First-principles data

L21 Ni2HfSn / r2SCAN / atomic volume 15 Å³ per atom; vs experiment: volume = 15.19 Å³/atom (diffraction)
BiTe2 (space group P-3m1) / r2SCAN / atomic volume 34 Å³ per atom
ZrRuTe4 (space group P2_1/m) / r2SCAN / atomic volume 28 Å³ per atom
Ca2MgPd13Si2 (space group P4/mmm) / r2SCAN / atomic volume 16 Å³ per atom
K7Mo3O13 (space group P1) / r²SCAN+U / atomic volume 19 Å³ per atom
GdRuO4 (space group C2/c) / r2SCAN / atomic volume 12 Å³ per atom
Al4Ge3SiTe4 (space group R-3m) / r²SCAN+rVV10 / atomic volume 28 Å³ per atom
K2Sr3O4 (space group R-3m) / r²SCAN+rVV10 / atomic volume 19 Å³ per atom
Ba2Ti2Si3O12 (space group P2_13) / HSE06 / atomic volume 13 Å³ per atom
GaGeAsO6 (space group P312) / r²SCAN+rVV10 / atomic volume 9 Å³ per atom
Zr4O4Se3S (space group R3) / r2SCAN / atomic volume 16 Å³ per atom
CuNbO4 (space group P2/c) / r2SCAN / atomic volume 11 Å³ per atom
CsBaMgF5 (space group P4/nmm) / r²SCAN+rVV10 / atomic volume 16 Å³ per atom
K3InO3 (space group C2/m) / r2SCAN / atomic volume 20 Å³ per atom
Cu2CdGe3S8 (space group P1) / r2SCAN / atomic volume 21 Å³ per atom
Cs2Zr27Bi18N18 (space group P3m1) / r2SCAN / atomic volume 23 Å³ per atom
InN (indium nitride) (space group Pm-3n) / r²SCAN+rVV10 / atomic volume 19 Å³ per atom; vs experiment: InN (P63mc): volume = 15.39 Å³/atom (diffraction)
CaBi4O9 (space group P2/c) / r2SCAN / atomic volume 15 Å³ per atom
Ag4PbMg13In2Te20 (space group I-4) / r²SCANh / atomic volume 34 Å³ per atom
Ga(NH2)F2 (space group Pnma) / vdW-DF3-opt2 / atomic volume 10 Å³ per atom
Ni3In2Sb (space group Immm) / LDA / atomic volume 16 Å³ per atom
Ag11V12O36 (space group C2) / r²SCAN+U / atomic volume 15 Å³ per atom
NiMnO2 (space group R-3m) / r²SCAN+U / atomic volume 10 Å³ per atom
In4W6N9 (space group P-6m2) / r²SCAN+rVV10 / atomic volume 12 Å³ per atom
RbLa2Te3 (space group P-3m1) / r2SCAN / atomic volume 39 Å³ per atom
Cs2Zn13Al2 (space group P321) / r²SCAN+rVV10 / atomic volume 22 Å³ per atom
CoPtP (space group P4/nmm) / r2SCAN / atomic volume 13 Å³ per atom
VP2O6 (space group C2/c) / r2SCAN / atomic volume 12 Å³ per atom
YOBr (space group Pmmn) / r2SCAN / atomic volume 25 Å³ per atom
Ni8O7 (space group Fm-3m) / r2SCAN / atomic volume 9 Å³ per atom
SrCaAlSbO6 (space group Pc) / r2SCAN / atomic volume 11 Å³ per atom
Cd3ZnTe4 (space group P3m1) / r²SCAN+rVV10 / atomic volume 33 Å³ per atom